Calculated properties

Hg3BeSe2Te2 [No. 25] by DFT-PBEsol -> average volume per atom 28 Å³ per atom
Ga4PAs3 [P-4m2] by DFT-HSE06 -> calculated bandgap 1.7 eV; vs observed: Ga4PAs3 (alloy, F-43m): band gap 1.72 eV (film, photoluminescence)
GeSbSe3 [R-3], +0.5% uniaxial strain along [1-100] by r²SCAN+D3(BJ) (remark: without LO-TO splitting) -> top zone-centre optical mode 322 cm^-1
ordered W0.25Mo0.75Se2 [No. 187], +0.75% uniaxial strain along [11-20] by PET-OMAD-S+D3(BJ) (machine-learned potential) -> wavenumber of the lowest-lying optical phonon at the Brillouin zone centre (negative if imaginary) 21.64 cm^-1